{"formula": "SnSTe", "sg": "P-6m2, No. 187", "xc": "rVV10", "E_f [eV/atom]": -0.08}
{"formula": "strontium monoaluminate", "sg": "Pnma, No. 62", "xc": "PBEsol", "transverse sound velocity vt of the polycrystalline aggregate [km s⁻¹]": 4.756, "elastic-constant Debye temperature TD [K]": 726.7}
{"formula": "Hg4SiGe3", "sg": "Pmm2", "xc": "SOGGA", "volume [Å3/atom]": 25.9}
{"formula": "Y2CoCuC", "sg": "P4/mmm, No. 123", "xc": "PET-OMat-S (machine-learned potential)", "Hill shear modulus [GPa]": 57.68, "Hill-averaged Young's modulus [GPa]": 147.1, "elastic stiffness coefficient c11 [GPa]": 217.2, "elastic stiffness coefficient c12 [GPa]": 40.28, "elastic stiffness coefficient c13 [GPa]": 39.22, "elastic stiffness coefficient c33 [GPa]": 326.1}
{"formula": "molybdenum monophosphide", "sg": "P-6m2, No. 187", "case": "+3% (11-20) biaxial strain", "xc": "LDA", "minimum optical phonon frequency ω_min at the Γ point (imaginary modes negative) [cm-1]": 377.6}
{"formula": "AlGaSbBi", "sg": "I2_12_12_1, No. 24", "xc": "r2SCAN0", "calculated energy band gap [eV]": 1.32}
{"formula": "YIn2ScN4", "sg": "Pm, No. 6", "case": "lattice parameters set to YIn2GaN4 values", "xc": "PBEsol", "remark": "without LO-TO splitting", "highest Γ-point phonon frequency [cm-1]": 654}
{"formula": "MgSeO", "sg": "P2_13, No. 198", "xc": "LDA", "hole effective mass (harmonic mean over directions) [m₀]": 1.232}
{"formula": "Mo2Fe", "sg": "P-3m1, No. 164", "case": "at 2.5 GPa", "xc": "r2SCAN", "remark": "without LO-TO splitting", "highest Γ-point phonon frequency [cm-1]": 253}
{"formula": "wurtzite cadmium(II) telluride", "case": "(11-20)-plane biaxial strain: +3%, cell clamped out of plane", "xc": "r2SCAN", "strain energy [meV per atom]": 16.88, "mean in-plane stress (negative in compression) [GPa]": 2.402}
{"formula": "Ti3C2V", "sg": "P6_3/mmc, No. 194", "xc": "PBEsol", "elastic stiffness coefficient c33 [GPa]": 256.5, "elastic stiffness coefficient c44 [GPa]": 39.21, "Voigt-Reuss-Hill Poisson ratio ν_VRH": 0.341, "polycrystalline longitudinal sound velocity [km s⁻¹]": 7.056, "transverse sound velocity vt of the polycrystalline aggregate [km s⁻¹]": 3.465, "elastic-constant Debye temperature TD [K]": 506.3}
{"formula": "Cu3Pt", "sg": "I4/mmm, No. 139", "xc": "PBEsol", "volume [Å3/atom]": 12.4}
{"formula": "HfIrAu2", "sg": "P4/mmm, No. 123", "xc": "PET-OMAD-S (machine-learned potential)", "Hill shear modulus [GPa]": 69.93, "Hill-averaged Young's modulus [GPa]": 188.4, "elastic stiffness coefficient c11 [GPa]": 286.7, "elastic stiffness coefficient c12 [GPa]": 166.2, "elastic stiffness coefficient c13 [GPa]": 170.8, "elastic stiffness coefficient c33 [GPa]": 263.6}
{"formula": "Mn3Pb", "sg": "P63/mmc", "xc": "HSE06", "remark": "without LO-TO splitting", "highest Γ-point phonon frequency [cm-1]": 201}
{"formula": "RbIO3", "sg": "R3c", "xc": "LDA", "volume [Å3/atom]": 16.5, "observed": "RbIO3 (Pm-3m): volume = 18.47 Å³/atom (diffraction)"}
{"formula": "SbBr3", "sg": "P-1", "case": "at 3 GPa", "xc": "GW (G0W0@HSE06)", "calculated energy band gap [eV]": 3.11}